Simulation summary

Calculations on orthorhombic ZrSbSe [Immm] with r2SCAN+rVV10 yield a mean atomic volume of 23.3 Å^3/atom.
With the study of adsorption in the RPA (on RPBE's orbitals and structures), we obtain for the (112) surface plane of D022 titanium trialuminide (sites: 2) a RPA energy of atop CO relative to its most stable non-atop site of -0.80 eV.
With r2SCAN (on a learned potential's structures, which DFT didn't relax again where its forces were small, with any size correction from that potential's own relaxations), we obtain for tetragonal GaOF [P41212] (ion: Cu, by: interstitial, directions: 1) a migration energy E_m of Cu_i along the easiest route of 0.069 eV.
With r2SCAN+rVV10, we obtain for orthorhombic HgTmKS3 [Cmcm] a mean atomic volume of 24.9 Å^3/atom.
With r2SCAN, we obtain for the (11-21) surface plane of hexagonal Pt3CaLi2 [P6/mmm] a surface energy of 1.15 J m⁻².
Calculations on monoclinic Y6N5 [C2/m] with r2SCAN yield a particle elongation (Gibbs–Wulff construction) of 1.01, an equilibrium morphology flatness of 1, a percentage area of the main crystallographic form in the equilibrium habit of 66 %, a Wulff-averaged surface energy of 1.103 J m⁻², a 5 nm particle formation energy of -1.606 eV per atom and a sphericity Ψ of the equilibrium particle shape of 0.81.
With r2SCAN+U, we obtain for trigonal SnNiTeO6 [P-31c] a first-step weight loss due to O2 release of 3.4 %.
With vdW-DF3-opt2, we obtain for hexagonal CuBa [P63/mmc] a crystal density of 4.88 g cm⁻³, a formation energy ΔE_cp relative to the most competing phases of -53 meV atom⁻¹ and a DOS(E_F) of 0.54 per eV per atom.
Calculations on Al_i in orthorhombic ordered Sb2Se1.5S1.5 [Pmc21] with a hydrogen-like model (on r2SCAN+rVV10's band mass) (remark: a hydrogen-like estimate) yield a donor ionization energy of 0.00 eV.
Calculations on the (112) surface of Ca2In [Pnma] with r2SCAN yield a work function of 3.05 eV.
Calculations on interstitial Cd in Ca4Pd3Cu [Pmm2] with r2SCAN (remark: with one Pd atom pushed out of its site, with the framework broken) yield a Cd binding energy (one added atom) of -0.30 eV.
With r2SCAN, we obtain for tetragonal Al4PtOs3 [P4/mmm] a magnetization M of 0.00 Bohr magnetons per atom.
Calculations on triclinic RuAg8Sb7S8 [P1] with HSE06 yield a computed direct band gap of 0.98 eV.
Calculations on H_i in tetragonal Zn10Rh18SiB8 [P4/mbm] with r2SCAN yield a H binding energy (one added atom) of -0.39 eV, a volume occupied by a single inserted H atom of 2.5 Å^3 and a change in total magnetization of the cell upon insertion of one H atom of 0.00 μ_B.
Calculations on orthorhombic ordered Hg0.2Cd0.8S [Cmc21] with r2SCAN yield a formation enthalpy of -0.69 eV per atom.
With r2SCAN+rVV10, we obtain for orthorhombic NbZn4Cd11Te16 [Fmm2] a formation enthalpy of -0.44 eV per atom.
Calculations on rhombohedral BiLiS2 [R-3m] with r2SCAN yield a magnetization M of 0.00 Bohr magnetons per atom.
With HSE06, as a correction to r2SCAN, we obtain for the (100) surface of CaTa2O6 [Pm-3] (remark: the crystal distorts in a learned potential) a HSE06 electron affinity of 3.79 eV and an IP (HSE06, most stable facet) of 7.78 eV.
Calculations on hexagonal Sm3WO9B [P63] with r2SCAN yield a shear modulus G of 64 GPa and an elastic modulus of 165 GPa.
With RPBE, we obtain for the (110) surface plane of tetragonal AlFeSi [I4mm] (remark: on (110), next to Al, Fe and Si) an E_a(N2(g) dissociative adsorption, RPBE) of 1.74 eV, a final-state energy E_FS for N2 dissociation (adjacent fragments, RPBE) of 0.63 eV and a RPBE transition-state energy for N2 dissociation of 1.741 eV.
With r2SCAN+rVV10, we obtain for triclinic bismuth triazide (Bi(N3)3) [P-1] a shear modulus G of 15 GPa and an elastic modulus of 37 GPa.
Calculations on triclinic barium hexatitanate (BaTi6O13) [P-1] with HSE06 yield a mean atomic volume of 11.5 Å^3/atom. In experiments on BaTi6O13 (P-1), the volume is 11.44 Å³/atom (diffraction).
With derived from a search for surface states (r2SCAN), we obtain for orthorhombic Ca2BiO6As [Cmc21] (remark: may differ on a face or cut of like energy) a surface-to-bulk band gap ratio (semilocal DFT) of 94 %.
With r2SCAN, we obtain for orthorhombic OsZrSi [Pnma] a K_0 of 215 GPa.